Compound & Space group & Theory & Result & measured \\
\hline
monoclinic trilead bis(orthophosphate) & - & r2SCAN shifted to the HSE06 gap + spin-orbit coupling & refractive index at 589 nm (at 32° from a) 2.09; refractive index at 589 nm (along b) 2.10; refractive index at 589 nm (at 20° from c) 2.12 & refractive index 1.9702 (single crystal, at 589 nm, in the basal plane) \\
Cs₃Co₂F₉ & C2/c & r2SCAN+U shifted to the HSE06 gap & refractive index at 589 nm (at 32° from a) 1.56; refractive index at 589 nm (along b) 1.57; refractive index at 589 nm (at 36° from c) 1.60 & - \\
Tl₃Ce₂ScS₆ & C2/m & r2SCAN+rVV10 shifted to the HSE06 gap & refractive index at 589 nm (along a) 2.55; refractive index at 589 nm (along b) 2.56; refractive index at 589 nm (perpendicular to the ab plane) 2.60 & - \\
BaCrSn₂F₈ & P-1 & r2SCAN+U+rVV10 shifted to the HSE06 gap & refractive index at 589 nm (at 33° from c) 1.80; refractive index at 589 nm (at 55° from b) 1.84; refractive index at 589 nm (at 36° from b) 1.89 & - \\
KLiMnBr₆ & P312 & r2SCAN+U+rVV10 shifted to the HSE06 gap & refractive index at 589 nm (across c) 2.36; refractive index at 589 nm (along c) 2.22 & - \\
MnAs₂Te₄ & C2/m & r2SCAN+rVV10 shifted to the HSE06 gap & refractive index at 589 nm (along b) 5.48; refractive index at 589 nm (nearly perpendicular to the ab plane) 4.39; refractive index at 589 nm (at 7° from a) 5.60 & - \\
columbite-type calcium metaniobate & - & r2SCAN shifted to the HSE06 gap & refractive index at 589 nm (along a) 2.18; refractive index at 589 nm (along b) 2.11; refractive index at 589 nm (along c) 2.15 & refractive index 2.08 (fersmite, at 589 nm, middle principal value, natural mineral, about 6 wt% rare-earth oxides and 2 wt% TiO2), refractive index 2.19 (along c, immersion in S-Se melts) \\
Rb₄BiF & Cmcm & r2SCAN+rVV10 shifted to the HSE06 gap & refractive index at 589 nm (along a) 2.36; refractive index at 589 nm (along b) 2.69; refractive index at 589 nm (along c) 2.65 & - \\